Co1 Fe2 Ni1 (P4/mmm, tetragonal) by DFT (r2SCAN) => largest atomic moment 3.09 μB, magnetisation 2.19 T, size of the spin polarisation at Fermi level 68 %, lead of parallel spins over the best other order 176 meV per magnetic atom
Cu9 Ga8 Sr2 (R-3m, rhombohedral) by DFT (r2SCAN) => net magnetic moment 0.0 μB/atom
La1 Pb1 Pd6 (Fm-3m, cubic) by DFT (r2SCAN) => net magnetic moment 0.0 μB/atom
Cs5Au3O2 (Pbam) by r2SCAN+rVV10 => formation energy -0.8 eV/atom
Au2 Pr1 Si2 (I4/mmm, tetragonal) by DFT-PBE => volume 20 Å³/atom; vs experiment: volume = 18.87 Å³/atom (diffraction)
As2 S1 Se2 (Cc, monoclinic) by HSE06+D3 => calculated least direct gap 1.77 eV, density 4.74 g/cm³, energy above competing phases 52 meV/atom
Ba1 N2 Ta1 (P4/nmm, tetragonal) by DFT (r2SCAN) => volume 17 Å³/atom
Cr1 O6 Os1 Pb2 (P4/mmm, tetragonal) by r2SCAN linear response, mean field => mean-field Néel temperature by linear response 865 K
Fe1 O2 Tl1 (R3, rhombohedral) by hybrid DFT (HSE06) => calculated band gap 3.1 eV
F7 In1 Na2 Ni1 (Imma, orthorhombic) by DFT (r2SCAN) => largest atomic moment 1.70 μB, magnetisation 0.00 T, lead of parallel spins over the best other order -23 meV per magnetic atom; vs experiment: saturation moment per atom = 0.00245 μB (spontaneous moment, extrapolated to 0 K, magnetisation)
O2 Ru1 (P42/mnm, tetragonal) by DFT-PBE => shear modulus 99 GPa, Young's modulus 263 GPa
Os1 Ta1 (Pm-3m, cubic) by DFT-PBE => density 19.02 g/cm³, cohesive energy 8.47 eV/atom, states at Fermi level 1.27 per eV per atom